Calculated properties

| crystal | space group | system | method | remark | result | experiment |
|---|---|---|---|---|---|---|
| Ti2WAl | P4/mmm | - | LDA | - | C13 114.2 GPa; C33 228.0 GPa; C44 83.76 GPa; Hill-averaged Poisson ratio 0.293; vL (polycrystal) 5.661 km/s; transverse sound velocity vt of the polycrystalline aggregate 3.064 km/s | - |
| TiCu3 | P4/mmm | - | PET-OMAD-S (machine-learned potential) | without LO-TO splitting | highest phonon wavenumber at q = 0 (without LO–TO splitting) 251 1/cm | - |
| Zr3Hf2NbN6 | P3m1 | fixed Zr3Ti2NbN6 cell | PBEsol | - | density of electronic states g(E) within roughly 0.4 eV on either side of the Fermi level 0.316 states/eV per atom | - |
| Sc2In2YN5 | R-3m | - | GW (G0W0 from r2SCAN) | - | calculated E_gap 1.51 eV | - |
| Ga2Se3 | I41md | - | LDA | - | atomic volume 27.0 Å³/atom | Ga2Se3 (Cc): volume 24.56 Å³/atom (diffraction) |
| AgZn4Al2 | C2/m | fixed MgZn4Al2 cell | r2SCAN | - | calculated E_gap 0.00 eV | - |
| Co3CuAl2 | P4mm | +1.5% biaxial strain in the (001) plane | PBEsol | - | density of electronic states g(E) within roughly 0.2 eV on either side of the Fermi level 0.705 states/eV per atom; spin polarization ratio near the Fermi energy -32.42 %; largest on-site spin moment 1.405 μ_B; energy relative to the unstrained structure 2.429 meV per atom; average in-plane normal stress (+ tensile, − compressive) 2.241 GPa | - |
| Ti2Bi | I4/mmm | - | r2SCAN | - | lowest zone-center optical phonon frequency (negative if imaginary) 72.60 1/cm | - |
| Ba2MoZnN | P4/mmm | - | HSE06 | - | calculated E_gap 0.00 eV | - |
| ZrIrCoAl | F-43m | - | SevenNet-l3i5 (machine-learned potential) | - | lowest zone-center optical phonon frequency (negative if imaginary) -46.98 1/cm | - |
| ordered Cd0.5Hg0.5S0.25Se0.75 | P3m1 | - | Stillinger-Weber (force field) | - | polycrystalline shear modulus in the Voigt-Reuss-Hill approximation 26.14 GPa; E_VRH 67.69 GPa; C11 91.67 GPa; C12 37.61 GPa; C13 34.72 GPa; C33 96.86 GPa | - |
| TiVC | P21/m | - | r2SCAN+SOC | - | density of electronic states g(E) within roughly 0.2 eV on either side of the Fermi level 0.730 states/eV per atom | - |